| formula | symmetry | system | functional | result | lab value |
|---|---|---|---|---|---|
| Mg2InSbN4 | Pmn21 | As atom occupying a Sb lattice site, 1 in 4 | DFT (PBEsol) | ΔE_sub -0.57 eV | - |
| Ti2Pt3Cu3 | R32 | - | r2SCAN+SOC | DOS near EF (about ±0.4 eV) 0.387 states/eV per atom | - |
| Mg4PbP2As2 | P4/mmm | neutral vacancy on the Pb sublattice, 36-atom cell | DFT (r2SCAN) | mean radial shift ⟨Δr⟩ of the defect's first neighbours (negative if inward) 0.149 Å; displacement d_max of the most displaced host atom 0.301 Å | - |
| Pb3P2Se6 | P-3 | - | DFT (r2SCAN) | bulk elastic modulus 37 GPa | - |
| scandium vanadate | C2/c | Bi atom occupying a vanadium lattice site, 1 in 4 | B1WC | calculated widest DOS gap near the Fermi level EF 3.428 eV; calculated HOMO-LUMO energy gap ΔEHL 3.428 eV | undoped ScVO4 (I41/amd): optical gap 3.49 eV (77 K, lowest band of the luminescence excitation spectrum) |
| Cs2AgIrCl6 | Fm-3m | (110) surface, 10.7 Å film | hybrid DFT (HSE06) | mean NN distance 2.617 Å; film thickness (nucleus to nucleus) 10.59 Å; shortest interatomic distance 2.317 Å | - |
| lithium hafnium chloride | - | Br atom occupying a Cl lattice site in a sheet, 1 in 24 | DFT (LDA) | conduction band minimum below the vacuum level 4.21 eV | - |
| LaNbSi3(11-20) | P63/mmc | 6.2 Å film | DFT (r2SCAN) | mean NN distance 2.527 Å; film thickness (nucleus to nucleus) 5.714 Å; shortest interatomic distance 2.343 Å | - |
| ordered GaP0.125As0.875 | Cmm2 | neutral As-on-Ga antisite (site 4 of 4), 32-atom cell | MS1 | calculated HOMO-LUMO energy gap ΔEHL 0.406 eV | - |
| In9Sn2Bi | P4/mmm | neutral Sn-on-In antisite (site 1 of 4), 24-atom cell | hybrid DFT (HSE06) | DOS near EF (about ±0.4 eV) 0.451 states/eV per atom | - |
| Zr4CoNi | I422 | neutral vacancy on the Ni sublattice, 24-atom cell | DFT (PBEsol) | DOS near EF (about ±0.4 eV) 1.237 states/eV per atom | - |
| LaPd2GaGe(100) | P4/nmm | 6.5 Å film | rev-vdW-DF2 | work function Φ 3.80 eV | - |